First-principles data

tetragonal CsAuI2Br in I4/mmm by r2SCAN+rVV10 -> volume 38.1 Å³ per atom
triclinic Mg3Nb4O13 in P-1, spin polarisation off by r2SCAN -> volume 12.6 Å³ per atom
rhombohedral CaThSi2Se6 in R3 by rev-vdW-DF2 -> volume 27.9 Å³ per atom
monoclinic Rb2Al2Se3S in Cm by r2SCAN+rVV10 -> volume 30.4 Å³ per atom
tetragonal Ta3Ni2C3 in P4/nmm by r2SCAN -> volume 11.3 Å³ per atom
Tl3TmTeSe5 in Cm by r2SCAN+rVV10 -> volume 28.3 Å³ per atom
PdBi in I41/amd by r2SCAN -> volume 21.6 Å³ per atom; vs experiment: PdBi (P63/mmc): volume = 22.04 Å³/atom (diffraction)
monoclinic Li4Sr3Ge2N6 in C2/m by r2SCAN -> volume 12.9 Å³ per atom; vs experiment: volume = 12.94 Å³/atom (diffraction)